According to r2SCAN, AlGe₂Sb [No. 122] has a formation energy from the elements of 0.01 eV per atom. At the HSE06 level, CuAgZnIn [F-43m] shows an average volume per atom of 16.6 Å³ per atom. According to LDA, ZrIn2 [Fddd] has a formation energy from the elements of -0.16 eV per atom. Measurements on ZrIn2 (I41/amd) find a formation enthalpy of -114.6 kJ/mol (298 K, drop solution calorimetry in liquid aluminium). According to HSE06, Ga₂Al₅As₂Sb₅ [No. 160] has an average volume per atom of 27.4 Å³ per atom. At the SCAN0 level, ordered GaAs₀.₂₅Sb₀.₇₅ [No. 115] shows a theoretical E_gap of 1.22 eV. In the lab, GaAs0.25Sb0.75 (alloy, F-43m) shows a band gap of 0.68 eV (polycrystal, 300 K, optical). According to rMGGAC, Tl₃SCl [No. 12] has a theoretical min. direct gap of 1.252 eV. At the r2SCAN level, ordered Mg₀.₂₅Zn₀.₇₅Se [No. 6] (remark: without LO-TO splitting) shows an ω_max(Γ) of 303 1/cm. According to PBEsol+DMFT, Ni₂AuSn₂ [No. 156] (at 9 GPa) has a largest screened d-shell local moment in the paramagnetic phase of 0.048 μ_B, a maximum equal-time d-shell moment of 0.942 μ_B and a QP mass enhancement of 1.176. At the revTPSS level, Be3Hg2ZnTe6 [P3m1] shows an average electron effective mass of 0.10 mₑ. At the HSE06 level, zinc(II) oxide (-1.2% biaxial strain in the (10-10) plane) shows a lowest zone-center optical phonon frequency (negative if imaginary) of 97.20 1/cm. At the LDA level, gadolinium hexaboride [No. 221] shows a theoretical E_gap of 0.00 eV. At the HISS level, Ga2O3 [Pnma] (remark: doubtful: the cells may differ in a second way, such as a distortion that only some of them made, so their differences needn't come from the stated change) shows a theoretical min. direct gap of 4.623 eV. Experiment gives Ga2O3 (β, C2/m) a smallest direct gap of 4.9 eV (ARPES). According to PET-OMat-S (machine-learned potential), In₃AlN₃Sb [No. 25] has a formation energy from the elements of 0.03 eV per atom. According to OFR2, Cr3Bi2 [R-3m] has an average volume per atom of 18.1 Å³ per atom. According to PBEsol, RuNi₂Cu [No. 187] has a bulk resistivity at room temperature of 9.1 μΩ·cm. According to HISS, Si2CSn [Fmm2] has an average volume per atom of 18.2 Å³ per atom.